DFT results

Formula; Space group; System; experiment; Functional; Remark; Computed VBM–CBM gap [eV]
YMnC; P4/nmm, No. 129; -; -; PW91; -; 0.0
Ge3Si3N8; P-6; +2% biaxial strain in the (0001) plane, other dimensions held; -; PBE; -; 2.8
Ga4Br7; R-3m, No. 166; -; -; SCAN; -; 2.4
Sc3SbTe6; R3m, No. 160; -; -; LDA; -; 0.0
TaNbO5; P21/m, No. 11; uniaxially strained by -2.4% along [010]; -; PBE; -; 2.1
TaNbW2Mo2; Amm2, No. 38; uniaxially strained by +1% along [010]; -; PBE; -; 0.0
La4Sb3; I-43d; -1.6% uniaxial strain along [111]; unstrained La4Sb3 (anti-Th3P4 type, I-43d): band gap 0 eV (a metal, no gap); PBE; -; 0.0
monoclinic wolframite scandium niobate; -; under biaxial strain of -1% in the (001) plane; unstrained ScNbO4 (monoclinic wolframite-type, P2/c): band gap 4.8 eV (powder, UV-vis diffuse reflectance); PBEsol; -; 3.5
Al4GaP4Sb; Cm; -4.5% biaxial strain in the (001) plane, other dimensions held; -; HSE06@PBE; -; 0.8
SiGe; Pm; -; Si0.5Ge0.5 (alloy, amorphous): optical gap 1.45 eV (film, hydrogenated a-Si,Ge:H, about 50 at.% Ge, glow discharge, Tauc plot); HSE06@PBE; -; 0.9
CaAgGe; P-62m, No. 189; -; -; r2SCAN; -; 0.0
HfZr3Ti2N6; Cm, No. 8; under biaxial strain of -1% in the (001) plane; -; PBEsol; -; 0.0
In2GaAlO6; R3, No. 146; +1.6% equibiaxial strain in (0001), other strain components zero; -; PBE0@PBE; -; 3.8
PbS; F-43m; -; PbS (phase not stated): band gap 0.41 eV (direct, bulk); r2SCAN0; -; 2.0
InAlO3; R32, No. 155; under biaxial strain of +1% in the (10-10) plane; -; HSE06@PBE; -; 4.1
K2AgGaF6; Fm-3m; -; -; HSE06@PBE; -; 4.1
AuPd2; P-3m1, No. 164; using the AuAg2 cell parameters; -; LDA; -; 0.0
In2NCl; Pmn21, No. 31; -; -; LDA; -; 0.8
MgZnHf2O6; R3, No. 146; -; -; PBE; -; 4.6
Ag5PS4Cl2; Amm2, No. 38; -; optical gap 2.71 eV (at room temperature, by diffuse reflectance); TPSS; -; 1.6
Al2PAs; R3m, No. 160; uniaxially strained by -0.5% along [1-100]; -; GW (G0W0@PBE); -; 2.0
orthorhombic GeS; Pnma; -; band gap 1.69 eV (orthorhombic layered, 80 K, optical absorption); r2SCAN+rVV10; -; 1.3
Ge2SiN4; Cc; +3.38% shear strain between [010] and [001]; -; HSE06@PBE; -; 4.1
Mn3Ni3AsP2; P-6; -; -; PBE; not the ground state; 0.0
Ruddlesden-Popper Sr2ZrO4; I4/mmm; +1% uniaxial strain along [110]; -; revPBE; -; 3.2
Pt4S4Se3Te; P3m1, No. 156; using the Mo4S4Se3Te cell parameters; -; PBE+D3(BJ); -; 0.0
Hf2TiNbN4; R3m; -; -; r2SCAN; -; 0.0
Mo4AlC3; P63/mmc, No. 194; using the Nb4AlC3 cell parameters; -; PBEsol; -; 0.0
Re2S3Se; R3m, No. 160; -; -; PBE+D3(BJ); -; 0.0
YTaO4 (yttrium tantalate); P-4m2, No. 115; under an applied pressure of 4 GPa; YTaO4 (phase not stated) at ambient pressure: optical gap 5.2 eV (luminescence excitation spectrum); PBE; -; 2.5
CdHg2Zn3O6; Cm, No. 8; under biaxial strain of -1.5% in the (100) plane; -; PBEsol; -; 0.0
beta-Si3N4; P63/m; +2% biaxial strain in the (0001) plane, other dimensions held; unstrained Si3N4 (amorphous): band gap 5.0 eV (approximate value); HSE06@PBE; -; 5.8